Simulation summary

[PBEsol+D3(BJ)] SrZnO₂ (strontium zincate) (Pna2₁, no. 33), N dopant on an O site (site 1 of 2), 1 out of 16 (remark: doubtful): theoretical widest gap near the Fermi level = 1.174 eV [experimental value: SrZnO2 (Pnma): band gap 3.95 eV (nanostructure, optical absorption edge)]
[rev-vdW-DF2] LaP2 (Cc): theoretical widest gap near the Fermi level = 0.475 eV, theoretical gap between filled and empty levels = 0.475 eV
[hybrid DFT (HSE06)] HfNb₃O₆ (R3̄, no. 148), Ta dopant on a Hf site, 1 out of 4: theoretical widest gap near the Fermi level = 1.223 eV, theoretical gap between filled and empty levels = 0.484 eV, net spin moment of the cell = 1 μB, largest spin moment on one atom = 0.069 μB
[r2SCAN0] V₅O₁₂ (P1, no. 1), neutral Li interstitial, 34 atoms per supercell: theoretical widest gap near the Fermi level = 3.499 eV, theoretical gap between filled and empty levels = 3.499 eV, net spin moment of the cell = 3 μB, largest spin moment on one atom = 0.813 μB
[DFT (LDA)] B₄N₃P (Amm2, no. 38), Se dopant on a P site, 1 out of 8: theoretical widest gap near the Fermi level = 0.504 eV, theoretical gap between filled and empty levels = 0.000 eV
[HISS] LiZnBO₃ (P1̄, no. 2), neutral O monovacancy (site 5 of 6), 48 atoms per supercell: theoretical widest gap near the Fermi level = 4.985 eV, theoretical gap between filled and empty levels = 4.985 eV
[TASK] β-MgMoO4 (C2/m), P substituting for Mg (site 1 of 2), 25% P (remark: doubtful): theoretical widest gap near the Fermi level = 1.969 eV [experimental value: undoped MgMoO4 (C2/m): band gap 4.97 eV (single crystal, optical absorption edge)]
[hybrid DFT (HSE06)] SrLa₂HfO₆ (R3, no. 146), S dopant on an O site (next to 1 Hf, 2 La and 1 Sr), 1 out of 18: theoretical widest gap near the Fermi level = 4.924 eV, theoretical gap between filled and empty levels = 4.924 eV
[hybrid DFT (HSE06)] CaBi2ZrO6 (R3): theoretical widest gap near the Fermi level = 4.414 eV, theoretical gap between filled and empty levels = 4.414 eV
[r2SCANh] LiAgAl₂S₄ (I4̄2m, no. 121), neutral Al-on-Ag antisite, 40 atoms per supercell: theoretical widest gap near the Fermi level = 1.988 eV, theoretical gap between filled and empty levels = 1.418 eV
[hybrid DFT (HSE06)] NaBaIrH₆ (F4̄3m, no. 216), Cd dopant on an Ir site, 1 out of 4: theoretical widest gap near the Fermi level = 2.396 eV, theoretical gap between filled and empty levels = 0.000 eV, net spin moment of the cell = 1 μB, largest spin moment on one atom = 0.106 μB
[DFT (r2SCAN)] CuAlSSe (Cc, no. 9), P dopant on a S site, 1 out of 10: theoretical widest gap near the Fermi level = 1.883 eV, theoretical gap between filled and empty levels = 0.000 eV
[DFT (PBEsol)] pyrite-type GeN2 (Pa-3), F substituting for N, 3.12% F: theoretical widest gap near the Fermi level = 1.932 eV, theoretical gap between filled and empty levels = 1.932 eV
[DFT (PBEsol)] SrSi7P10 (P1), Te substituting for P (site 10 of 10), 5% Te: theoretical widest gap near the Fermi level = 0.464 eV, theoretical gap between filled and empty levels = 0.000 eV
[HISS] Sr₂YSbO₆ (P2₁/c, no. 14): theoretical widest gap near the Fermi level = 7.076 eV, theoretical gap between filled and empty levels = 7.076 eV
[DFT (r2SCAN)] lithium niobate-type zinc metagermanate, Te dopant on a Zn site, 1 out of 8: theoretical widest gap near the Fermi level = 1.386 eV, theoretical gap between filled and empty levels = 1.386 eV